Computed values

r2SCAN predicts that EuYAl$_{6}$(BO$_{3}$)$_{8}$ (C2) has a local magnetic moment on Eu of 5.98 μB. r2SCAN gives Sr4AgAuN (Cmcm) an imaginary part of the interband dielectric function at 0.5 eV of 20, an imaginary part of the interband dielectric function at 0.75 eV of 14, an imaginary part of the interband dielectric function at 1 eV of 23, an imaginary part of the interband dielectric function at 1.25 eV of 22, an imaginary part of the interband dielectric function at 1.5 eV of 7.8 and an imaginary part of the interband dielectric function at 2 eV of 6.0. r²SCAN+rVV10 predicts that C$_{4}$H$_{11}$B$_{10}$ClNO$_{3}$Re (P1) has a V/N of 10.7 A^3/atom. Measurements on it find a volume of 11.08 Å³/atom (110 K, diffraction). r2SCAN gives Rh2PtGa3 (P-3m1) a mean Bader effective charge Q$_{B}$ of Rh of -0.59 e, a mean Bader effective charge Q$_{B}$ of Pt of -0.99 e and a mean Bader effective charge Q$_{B}$ of Ga of 0.72 e. r2SCAN gives Ag$_{4}$ZnAl$_{2}$ (R$\bar{3}$m) a λ$_{dip}$ (reflectance) of 520 nm and a reflectivity at the dip of 56 %. r2SCAN predicts that Y$_{5}$Ru$_{3}$ (I4/mcm) has a CIELAB lightness L* of 79, a CIELAB a* of 2, a b* value of -4 and a colour coordinate C* (CIELAB) of 5. r2SCAN gives La4Ag (I4/mmm) a spectral width of the indefinite-permittivity range of 0.00 eV and an average imaginary part of the interband relative permittivity (800–2500 nm) of 39. r2SCAN gives V$_{5}$W$_{2}$Mo$_{5}$ (C2/m) a bulk modulus B of 248 GPa. HSE06 predicts that Cs$_{2}$Li$_{2}$GeS$_{4}$ (P$\bar{1}$) has a computed minimum vertical gap between the valence and conduction bands of 3.69 eV and a computed band gap including spin-orbit coupling of 3.66 eV. HSE06 gives Fr$_{2}$EuF$_{4}$ (I4/mmm) a computed band gap E$_{g}$ of 1.06 eV. r2SCAN predicts that La3Ni7Ag2 (R-3m) has an EFG tensor eigenvalue V$_{zz}$ for Ag of -12.8 ×10²¹ V/m² and an asymmetry parameter η of the Ag EFG tensor of 0.00. r²SCAN+rVV10 predicts that K2SrZrTe4 (P2/m) has an enthalpy of formation of -1.39 eV per atom. r²SCAN+rVV10 gives CsAuPSeS$_{2}$ (C2/m) a mean Bader effective charge Q$_{B}$ of Cs of 0.82 e, a mean Bader effective charge Q$_{B}$ of Au of 0.10 e, a mean Bader effective charge Q$_{B}$ of P of 0.85 e, a mean Bader effective charge Q$_{B}$ of Se of -0.51 e and a mean Bader effective charge Q$_{B}$ of S of -0.63 e. r2SCAN predicts that ScHf$_{5}$Ir$_{6}$ (Immm) has a nearest-neighbour bond length d(Hf–Ir) of 2.75 Å and a nearest-neighbour bond length d(Sc–Ir) of 2.89 Å. r²SCAN+rVV10 predicts that ScMgBi$_{2}$ (R3m) has a N(E$_{F}$) including spin-orbit coupling of 0.44 per eV per atom. r2SCAN gives Y$_{3}$AlO$_{6}$ (R$\bar{3}$) a m$_{h}$* (ab plane) of 2.5 mₑ and a hole mass parallel to the c-axis of 2.0 mₑ.